First-principles data

- Rb₂CuNiCl₆ [P-3m1, #164], -1% biaxial strain in the (0001) plane: DFT (PBEsol) (remark: doubtful) average volume per atom 23.2 Å^3/atom
- CO2 [R-3m]: HSE06+D3 (remark: doubtful: two programs disagree under rVV10) average volume per atom 15.4 Å^3/atom; vs lab value: CO2 (Pa-3): volume 14.82 Å³/atom (150 K, diffraction)
- HfZrB [P2/m, #10], -0.8% biaxial strain in the (001) plane: MACE-MPA-0 (machine-learned potential) average volume per atom 16.4 Å^3/atom
- Ti₂PtS₆ [C2/m, #12], at 6 GPa: r²SCAN+D3(BJ) average volume per atom 17.5 Å^3/atom
- TiPtSe4 [P-3m1]: r²SCAN+D3(BJ) average volume per atom 21.8 Å^3/atom
- epsilon1-copper germanide, -2% uniaxial strain along [100]: DFT (PBEsol) average volume per atom 12.2 Å^3/atom
- NiCu₃Ru₅ [Imm2, #44], +0.5% biaxial strain in the (001) plane: MACE-MPA-0 (machine-learned potential) average volume per atom 13.0 Å^3/atom
- Ga₂Al₈P₄Sb₅As [C2, #5], -1% biaxial strain in the (001) plane: r2SCAN meta-GGA average volume per atom 24.6 Å^3/atom
- layered perovskite Ca₃Ti₂O₇: DFT (PBEsol) average volume per atom 11.8 Å^3/atom
- zincblende SiGe, +1% uniaxial strain along [001]: DFT (PBEsol) average volume per atom 21.3 Å^3/atom
- CaPdF₅ [Immm, #71]: SevenNet-0 (machine-learned potential) (remark: doubtful: it relaxed to a cell whose proportions differ from the given one's by over 8%) average volume per atom 16.4 Å^3/atom
- Lu₃In₃Se₂S₄ [P1, #1]: PET-OMAD-S (machine-learned potential) average volume per atom 24.3 Å^3/atom